DFT results

Formula & Space group & System & Functional & Remark & Result & measured \\
\hline
Ca4CsAsO3 & P-6m2, no. 187 & - & RPBE & - & hole mass (harmonic mean over directions) 2.101 m_e & - \\
VCoNaF6 & P321, no. 150 & - & r2SCAN & - & magnetic moment 0.11 μB per atom & - \\
purple gold (Al2Au) & - & +0.8% uniaxial strain parallel to [001] & PET-OMat-S (machine-learned potential) & - & volume 18.5 Å³ per atom & unstrained Al2Au (Fm-3m): volume = 18.00 Å³/atom (diffraction) \\
Ta2O5 & Cmmm, no. 65 & - & PBEsol & - & volume 13.7 Å³ per atom & Ta2O5 (Pmmm): volume = 12.73 Å³/atom (diffraction) \\
GaInTl2Se4 & I-42m, no. 121 & - & vdW-DF-cx & - & theoretical band gap 0.44 eV & - \\
In2GaLaO6 & R3, no. 146 & - & PBE & - & shear modulus (Hill average) 51.96 GPa; Young's modulus (Hill average) 137.9 GPa; elastic constant C11 239.7 GPa; elastic constant C12 127.4 GPa; elastic constant C13 78.80 GPa & - \\
In10CdCa & P6/mmm, no. 191 & - & r²SCAN+rVV10 & - & theoretical band gap 0.00 eV & - \\
HfSi3O8 & Cmmm, no. 65 & - & PBE & - & density 5.882 g/cm³; mean distance to the nearest neighbour 1.825 Å; lattice constant a 6.083 Å; lattice constant b 6.333 Å; lattice constant c 5.727 Å; mean distance from the Si site to its 6 nearest neighbours 1.832 Å & - \\
t-ZrO2 & - & (100) in-plane biaxial strain of -1.5% & PET-MAD-S 1.6 (machine-learned potential) & - & volume 11.1 Å³ per atom & unstrained ZrO2 (P42/nmc): volume = 11.13 Å³/atom (diffraction) \\
NbTaLi2O6 & R-3, no. 148 & - & vdW-DF & - & volume 11.2 Å³ per atom & - \\
AlGa2ScN4 & Pm, no. 6 & - & r²SCAN+rVV10 & - & hole mass (harmonic mean over directions) 2.157 m_e & - \\
CrI2 & P21, no. 4 & (010) in-plane biaxial strain of +3% & r²SCAN+D3(BJ) & - & lattice constant a 4.026 Å; lattice constant b 13.32 Å; lattice constant c 4.362 Å; density 4.880 g/cm³; mean distance to the nearest neighbour 2.763 Å; shortest distance from I to its first shell of neighbours 2.763 Å & unstrained CrI2 (phase not stated): density = 5.2 g/cm³ \\
Tl3AsSe3 & R3m, no. 160 & at 3 GPa & PBE & - & volume 27.6 Å³ per atom & Tl3AsSe3 (R3m) at ambient pressure: volume = 28.50 Å³/atom (diffraction) \\
Sb2WO6 & Aea2, no. 41 & (001) in-plane biaxial strain of -1% & MACE-MPA-0+D3(BJ) (machine-learned potential) & doubtful: it relaxed to a cell whose proportions differ from the given one's by over 8% & energy relative to the unstrained cell 1.541 meV/atom; mean in-plane stress, positive in tension -1.801 GPa & - \\
Ge5SnN8 & F-43m, no. 216 & - & SevenNet-0 (machine-learned potential) & - & bulk modulus 206 GPa & - \\
SiGeO4 & I41md, no. 109 & +2% uniaxial strain parallel to [001] & PET-MAD-S 1.6 (machine-learned potential) & - & lowest optical phonon at the zone centre (negative if imaginary) 211.0 cm⁻¹ & - \\
Ti2CaSrO6 & P4mm, no. 99 & (001) in-plane biaxial strain of +2.4% & PBEsol & - & lattice constant a 3.949 Å; lattice constant c 7.670 Å; density 4.435 g/cm³; strain normal to the (001) plane -2.152 % & - \\
InAl2 & I4/mmm & at 12 GPa & PBE & - & density of states within about 0.2 eV of the Fermi level 0.396 states/eV per atom & - \\
Si2N2O & Cmc21, no. 36 & biaxially strained by -2.4% in the (001) plane, cell otherwise fixed & PET-MAD-S 1.6 (machine-learned potential) & - & energy relative to the unstrained cell 13.25 meV/atom; mean in-plane stress, positive in tension -7.131 GPa & - \\
Mg4SSeTe2 & P-42m, no. 111 & (001) in-plane biaxial strain of -1% & MACE-MPA-0 (machine-learned potential) & - & energy relative to the unstrained cell 0.879 meV/atom; mean in-plane stress, positive in tension -0.482 GPa & - \\
Ge3Si5 & Cm, no. 8 & +1.5% uniaxial strain parallel to [100] & Tersoff (force field) & - & volume 21.1 Å³ per atom & - \\
W3Ti2HfN6 & P3m1, no. 156 & - & PET-OMat-S (machine-learned potential) & - & shear modulus (Hill average) 185.6 GPa; Young's modulus (Hill average) 464.0 GPa; elastic constant C11 507.2 GPa; elastic constant C12 175.2 GPa; elastic constant C13 203.3 GPa; elastic constant C33 627.2 GPa & - \\
stishovite (SiO2) & - & at 5 GPa & rigid-ion Morse (force field) & - & lowest optical phonon at the zone centre (negative if imaginary) 272.7 cm⁻¹ & - \\
GeSn5N8 & R-3m, no. 166 & - & PET-MAD-S 1.6 (machine-learned potential) & - & elastic constant C44 91.69 GPa; Poisson's ratio (Hill average) 0.261; Vickers hardness (empirical estimate) 16.15 GPa; longitudinal speed of sound in a polycrystal 6.728 km/s; transverse speed of sound in a polycrystal 3.828 km/s; elastic Debye temperature 543.8 K & - \\